{"compound": "tetragonal SnRuSrBaO6", "space_group": "I-4, #82", "method": "DFT-PBE", "average volume per atom [Å3/atom]": 14}
{"compound": "scheelite-type silver(I) perrhenate", "system": "(001) surface plane, 8.7 Å film", "method": "PBE0@PBE", "calculated VBM–CBM gap [eV]": 4.5}
{"compound": "trigonal CuCoBa2O6", "space_group": "P-3m1, #164", "method": "AM05", "remark": "doubtful: it includes the strain energy of another functional's geometry", "formation energy referenced to the P63/mmc phases of BaCoO3 and BaCuO3 [meV atom⁻¹]": -2.039}
{"compound": "NiAl2", "space_group": "Immm", "system": "(001) surface, 8.0 Å film", "method": "DFT-PBE", "work function Φ [eV]": 4.1}
{"compound": "trigonal SnCdSb2", "space_group": "P3m1, #156", "method": "PET-OMat-S (machine-learned potential)", "formation energy per atom [eV per atom]": 0.0}
{"compound": "GaAl2N3", "space_group": "Cm", "system": "Sc substituting for Al (site 2 of 4), 1 in 12", "method": "DFT-r2SCAN", "calculated max. energy gap near EF [eV]": 3.765, "calculated energy separation between the highest filled and lowest empty states [eV]": 3.765, "expt.": "GaAl2N3 (alloy, P63mc): band gap = 4.87 eV (film, optical transmittance and reflectance)"}
{"compound": "monoclinic NiCoGeSi", "space_group": "P2_1, #4", "system": "(100) surface plane, 9.1 Å film", "method": "DFT-PBE", "mean nearest-neighbor separation [Å]": 2.338, "film thickness (nucleus to nucleus) [Å]": 7.904, "minimum distance between any two atoms [Å]": 2.289}
{"compound": "tetragonal IrLaP", "space_group": "I4_1md, #109", "system": "As incorporated on the P sublattice (As_P), 1 in 10", "method": "DFT-PBEsol", "mean density of states in a window of roughly ±0.4 eV centred on EF [states/eV per atom]": 0.605}
{"compound": "fcc metallic silver", "system": "Hg substitutional (Hg_Ag), 1 in 27", "method": "WC", "remark": "doubtful", "mean density of states in a window of roughly ±0.4 eV centred on EF [states/eV per atom]": 0.310}
{"compound": "rutile zinc(II) fluoride", "space_group": "P4_2/mnm, #136", "method": "DFT-PBE", "average volume per atom [Å3/atom]": 12, "expt.": "volume = 11.55 Å³/atom (diffraction)"}
{"compound": "trigonal ordered MoS0.75Se0.75Te0.5", "space_group": "P3m1, #156", "system": "neutral antisite Se on the S sublattice (Se_S) (site 1 of 3), 36-atom cell, from the pure elements", "method": "PBE+D3(BJ)", "energy of formation [eV]": 0.4}
{"compound": "CdZnW2O8", "space_group": "P2", "method": "DFT-PBE", "remark": "doubtful: it includes the strain energy of another functional's geometry", "formation energy per atom [eV per atom]": -1.9}
{"compound": "tetragonal zirconium orthogermanate (ZrGeO4)", "space_group": "I4_1/a, #88", "system": "(001) surface plane, 10.5 Å film", "method": "rigid-ion Morse (force field)", "surface energy σ [J m⁻²]": 1.4}
{"compound": "Na3Li3Bi2", "space_group": "P-6m2", "system": "Se substituting for Bi (next to 2 Li and 9 Na), 1 in 6", "method": "PET-OMat-S+D3(BJ) (machine-learned potential)", "energy of substitution [eV]": -1.8}
{"compound": "orthorhombic CuPtO2", "space_group": "Pmna, #53", "system": "(110) surface plane, 9.9 Å film", "method": "DFT-PBEsol", "work function Φ [eV]": 5.1}
{"compound": "Al3GaB4N4As4", "space_group": "P-6m2", "method": "MACE-MPA-0+D3(BJ) (machine-learned potential)", "remark": "doubtful: it relaxed to a cell whose proportions differ from the given one's by over 8%", "average volume per atom [Å3/atom]": 14}